Simulation summary

We ran hybrid DFT (HSE06) on Ga2AlAs2Sb (P3m1, no. 156) and found that its calculated smallest direct gap is 0.695 eV.

When bulk CuInSSe (alloy, I-42d) is measured, the band gap is 1.2 eV. We ran DFT-PBE on the (11-20) face of CuInSSe (P3m1, no. 156) (film 8.0 angstroms in thickness) and found that its calculated smallest direct gap is 0.259 eV.

We ran hybrid DFT (HSE06) on an atomically thin sheet of Ge3H (H → F in the outermost H layer) and found that its calculated smallest direct gap is 0.931 eV.

When the (11-20) face of MgHg2S2Se (P3m1, no. 156) (film 8.4 angstroms in thickness) is calculated with hybrid DFT (HSE06), the calculated smallest direct gap is 2.117 eV.

When bulk MgTa2O6 (P42/mnm) is measured, the band gap is 4.28 eV (absorption edge in optical transmission). When the (100) face of MgTa2O6 (P4_2/mnm, no. 136) (film 9.5 angstroms in thickness) is calculated with DFT-PBEsol, the calculated smallest direct gap is 3.380 eV.

We ran hybrid DFT (HSE06) on Mg3SSeTe (Imm2) and found that its calculated smallest direct gap is 2.979 eV.

When the (001) face of PbWS4 (I4_1/a, no. 88) (film 3.9 angstroms in thickness) is calculated with DFT-PBEsol, the calculated smallest direct gap is 1.073 eV.

When a (110)-cut slab of NaCl (roughly 8 Å in thickness, outermost Na sites occupied by Ag) is calculated with HSE06@PBE, the calculated smallest direct gap is 3.999 eV.